DFT results

FrAgSnCl2F4 (C2, monoclinic) | PBEsol | shear modulus (Hill average) 5.66 GPa | Young's modulus (Hill average) 15.13 GPa | highest zone-centre vibration of the computed cell 512.5 cm⁻¹ | energy of mixing from FrAgSnF6 and FrAgSnCl6 in the P312 structure -19.29 meV/atom | Poisson's ratio (Hill average) 0.337 | longitudinal speed of sound in a polycrystal 2.302 km/s
RaAg2SnSe4 (I222, orthorhombic) | PBEsol | shear modulus (Hill average) 12.51 GPa | Young's modulus (Hill average) 33.25 GPa | Poisson's ratio (Hill average) 0.329 | longitudinal speed of sound in a polycrystal 2.762 km/s | transverse speed of sound in a polycrystal 1.393 km/s | elastic Debye temperature 152.7 K
Mn2Sn3O8 (C2/m, monoclinic) | MACE-MPA-0 (machine-learned potential) | shear modulus (Hill average) 37.23 GPa | Young's modulus (Hill average) 100.7 GPa | Poisson's ratio (Hill average) 0.352 | longitudinal speed of sound in a polycrystal 5.382 km/s | transverse speed of sound in a polycrystal 2.572 km/s | elastic Debye temperature 361.9 K
Ba4In2Te5Se3 (P1, triclinic) | PET-OMAD-S (machine-learned potential) | shear modulus (Hill average) 12.11 GPa | Young's modulus (Hill average) 31.63 GPa | highest zone-centre vibration of the computed cell 214.8 cm⁻¹ | Poisson's ratio (Hill average) 0.306 | longitudinal speed of sound in a polycrystal 2.750 km/s | transverse speed of sound in a polycrystal 1.455 km/s
Sn2BiSb3Te8 (R3m, rhombohedral) | rVV10 | shear modulus (Hill average) 21.65 GPa | Young's modulus (Hill average) 54.07 GPa | elastic constant C11 71.16 GPa | elastic constant C12 18.57 GPa | elastic constant C13 25.20 GPa
rock-salt barium monoxide (Fm-3m, cubic) | PBEsol | shear modulus (Hill average) 37.60 GPa | Young's modulus (Hill average) 97.16 GPa | elastic constant C11 135.2 GPa | elastic constant C12 49.16 GPa | elastic constant C44 34.36 GPa | Poisson's ratio (Hill average) 0.292; vs measured: shear modulus = 35.55 GPa (rock salt, single crystal, 298 K, Hill average from single-crystal constants, ultrasonic pulse), C11 = 126.14 GPa (rock salt, 298 K), C12 = 50 GPa, C44 = 34 GPa (NaCl structure), Poisson's ratio = 0.297 (isotropic average of measured elastic constants)
Na10LiCuAs4 (P2/m, monoclinic) | PET-MAD-S 1.6 (machine-learned potential) | shear modulus (Hill average) 9.17 GPa | Young's modulus (Hill average) 24.44 GPa | highest zone-centre vibration of the computed cell 541.5 cm⁻¹ | energy of mixing from Na5CuAs2 and Na5LiAs2 in the R-3m structure 0.966 meV/atom | Poisson's ratio (Hill average) 0.333 | longitudinal speed of sound in a polycrystal 3.668 km/s
HgCd2SSe2 (P1, triclinic) | r²SCAN | shear modulus (Hill average) 15.21 GPa | Young's modulus (Hill average) 41.70 GPa | Poisson's ratio (Hill average) 0.371 | longitudinal speed of sound in a polycrystal 3.481 km/s | transverse speed of sound in a polycrystal 1.577 km/s | elastic Debye temperature 174.7 K
WSnF5 (C2/c) | PBEsol | shear modulus (Hill average) 17.82 GPa | Young's modulus (Hill average) 44.97 GPa | Poisson's ratio (Hill average) 0.262 | longitudinal speed of sound in a polycrystal 2.976 km/s | transverse speed of sound in a polycrystal 1.691 km/s | elastic Debye temperature 226.3 K
Ba3Sr2Pt (Immm, orthorhombic) | SevenNet-l3i5 (machine-learned potential) | shear modulus (Hill average) 8.62 GPa | Young's modulus (Hill average) 23.12 GPa | Poisson's ratio (Hill average) 0.341 | longitudinal speed of sound in a polycrystal 3.003 km/s | transverse speed of sound in a polycrystal 1.475 km/s | elastic Debye temperature 130.0 K
Mg8SeTe7 (Pmm2, orthorhombic) | HSE06 | shear modulus (Hill average) 13.93 GPa | Young's modulus (Hill average) 37.25 GPa | Poisson's ratio (Hill average) 0.337 | longitudinal speed of sound in a polycrystal 3.918 km/s | transverse speed of sound in a polycrystal 1.941 km/s | elastic Debye temperature 202.7 K
NiAu2Zn (P4mm, tetragonal) | PET-OMat-S (machine-learned potential) | shear modulus (Hill average) 23.42 GPa | Young's modulus (Hill average) 66.41 GPa | elastic constant C11 153.5 GPa | elastic constant C12 121.0 GPa | elastic constant C13 130.9 GPa | elastic constant C33 139.0 GPa